Formula  Space group  Case  expt.  Theory  Remark  E_vac − E_CBM [eV]
Al2TeSe  R3m  sheet, 4 layers  -  LDA  doubtful  3.98
wurtzite ZnO  -  (10-10)-oriented surface, d_slab = 5.7 Å  electron affinity = 4.6 eV (single crystal, (10-10) face, sputtered and annealed, extrapolated to time zero after annealing, ARUPS)  PBE0@PBE  -  4.09
CdZn2S3  Cmc21  (100)-oriented surface, d_slab = 11.9 Å  -  GGA-PBE  -  4.10
YScAlN3  C2/m  (100) surface, 14.4 Å film  -  GGA-PBE  -  2.39
YbH2  Pnma  (110)-oriented surface, d_slab = 4.4 Å  -  r²SCAN  4f levels left out  1.18
Y3C2Br  P-3m1  (11-20)-oriented surface, d_slab = 7.2 Å  -  HSE06@PBE  -  1.85
GaIn5Se6  -  freestanding sheet  -  MS2  doubtful  4.29
θ-Al2O3  -  (100)-oriented surface, d_slab = 11.6 Å  Al2O3 (amorphous): electron affinity = 3 eV  WC  -  2.84
Cu4OS  P-43m  (110) surface, 9.6 Å film  -  PBE+U  -  5.21
monoclinic InSe  C2/m  sheet, 3 layers  InSe (layered, R3m): electron affinity = 4.45 eV (few layers)  HSE06@PBE  -  3.86
BN  F-43m  (110) surface, 6.4 Å film  BN (cubic, F-43m): electron affinity = -0.3 eV  PW91  -  4.33
KO3Cl phase II  R3m  (11-20)-oriented surface, d_slab = 17.1 Å  -  r²SCAN  -  0.96
CaRb2H4  I4/mmm  (001)-oriented surface, d_slab = 14.6 Å  -  GGA-PBEsol  -  1.01
wurtzite MgTe  P63mc  (11-20) surface, 9.1 Å film  -  PBE0@PBE  -  2.61
In2SeS  P-3m1  sheet, 1 layer  -  LDA  doubtful  4.61
GaIn4PAs4  I-4m2  (100)-oriented surface, d_slab = 4.2 Å  -  GGA-PBEsol  -  3.94
GaIn2AsSb2  Imm2  (010)-oriented surface, d_slab = 13.5 Å  -  RPBE  -  4.21
HfS2  -  freestanding sheet  -  HSE06  -  4.88
ZrHfO4  P-421m  (001)-oriented surface, d_slab = 19.3 Å  -  GGA-PBE  -  2.03
Zn5S2Se2Te  Imm2  (100)-oriented surface, d_slab = 6.0 Å  -  r²SCAN  -  3.49
BiTlS2  R-3m  (11-20)-oriented surface, d_slab = 4.1 Å  -  GGA-PBE  -  3.04
ZrSiC2  P63mc  (11-20)-oriented surface, d_slab = 8.2 Å  -  GGA-PBEsol  -  2.82
ScAl3N4  Cm  (010) surface, 8.1 Å film  -  GGA-PBE  -  2.48
Zn4CdS4Te  R3m  (010)-oriented surface, d_slab = 6.0 Å  -  GGA-PBE  -  3.78